stannite CCdTS (I-42m) | r²SCAN+D3(BJ)+SOC | volume: 20.8 Å³ per atom
AlBN2 (P-4m2), at 4 GPa | PET-OMAD-S (machine-learned potential) | volume: 7.9 Å³ per atom
AlLi2H5 (P4/mmm) | r2SCAN | mean electron effective mass: 0.66 electron masses
sphalerite-type cadmium telluride, +1.5% uniaxial strain along [110] | Stillinger-Weber (force field) | volume: 34.2 Å³ per atom [expt.: unstrained CdTe (F-43m): volume 34.01 Å³/atom (diffraction)]
Zr3NbC4 (Pmmm), on the lattice of NbTi3C4 | r2SCAN | electron-phonon coupling constant λ: 0.368 | electrons' mean free path at 300 K: 13.41 nm
strontium titanium oxide (R-3), +1.5% biaxial strain in the (10-10) plane | vdW-DF-cx | calculated band gap: 3.63 eV [expt.: unstrained SrTiO3 (Pm-3m): band gap 3.2 eV (bulk)]
Cd2SrRb2S4 (C2/m) | r2SCAN | volume: 29.0 Å³ per atom
Ru5CoTa2 (I4/mmm), at 6 GPa | PBEsol+DMFT | largest lasting moment of a d shell in the paramagnet: 0.319 μB | largest instantaneous moment of a d shell: 1.536 μB | mass enhancement of the quasiparticles: 1.271
WRb2OCl5 (I4mm), +1.5% uniaxial strain along [001] | r2SCAN | calculated band gap: 0.00 eV
CrMoV2 (Fm-3m) | HSE06 | formation energy: 0.19 eV per atom
PtLaSb (P63mc) | r2SCAN | lattice constant a: 4.576 Å | lattice constant c: 8.438 Å | density: 9.890 g/cm³ | mean distance to the nearest neighbour: 2.853 Å [expt.: PtLaSb (P63mc): a = 4.56, c = 8.287 Å (film, 40 nm, X-ray diffraction)]
Al2Ag2Mg (C2/m) | r2SCAN | lowest optical phonon at the zone centre (negative if imaginary): 68.78 cm⁻¹